DFT results

We ran HSEsol on TiPt₂Ga [P6₃/mmc] and found that its computed energy gap is 0.00 eV.
We ran r²SCAN on In₂O₃ [P6₃/mmc] (pressure: 2 GPa) and found that its computed energy gap is 1.31 eV. In experiments on In2O3 (Ia-3) at ambient pressure, the band gap is 2.7 eV (300 K, indirect).
We ran HISS on SrAg₅ [F4̄3m] (pressure: 0.5 GPa) and found that its cell volume per atom is 21.4 Å3/atom. In experiments on SrAg5 (P6/mmm) at ambient pressure, the volume is 21.29 Å³/atom (diffraction).
When Zn₆S₃Se₂Te [P3m1] (+1.5% equibiaxial strain in (0001), other strain components zero) is calculated with rSCAN, the computed energy gap is 0.74 eV.
We ran r²SCAN on Co2LiSn [Fm-3m] and found that its mass per unit volume is 7.970 g/cm³, its mean nearest-neighbor separation is 2.545 angstrom, its cell parameter a is 5.877 angstrom and its mean distance d_avg of the 8 nearest atoms from the Li site is 2.545 angstrom.
When GaS [R3̄m] is calculated with r2SCAN+rVV10, the formation energy per atom is -0.81 eV atom⁻¹. In the lab, GaS (P63/mmc) shows a formation enthalpy of -50 kcal/mol (298 K).
When CuMg₂AlS₄ [I4̄] is calculated with B3PW91, the computed E_g^dir is 3.786 eV.
We ran PBEsol on ordered Ga₀.₂Sc₀.₆In₀.₂N [Imm2] and found that its cell volume per atom is 11.1 Å3/atom.
We ran PET-OMat-S (machine-learned potential) on LaAu₂ZnGa [I4̄m2] (remark: doubtful: it relaxed to a cell whose proportions differ from the given one's by over 8%) and found that its cell volume per atom is 21.5 Å3/atom.
When Ag₂GeTe₂S [Cmc2₁] is calculated with r²SCAN (remark: doubtful: the gap is so narrow that the bands may be inverted), the hole effective mass (harmonic mean over directions) is 0.739 m_e.
We ran TASK on ordered Rb₁.₅K₀.₅O [P4̄m2] and found that its hole effective mass (harmonic mean over directions) is 3.702 m_e.
When MnFe₂Si [Fm3̄m] ((110) in-plane biaxial strain of -0.8%) is calculated with PET-OMat-S (machine-learned potential), the lowest zone-center optical phonon frequency (negative if imaginary) is 270.6 cm^-1.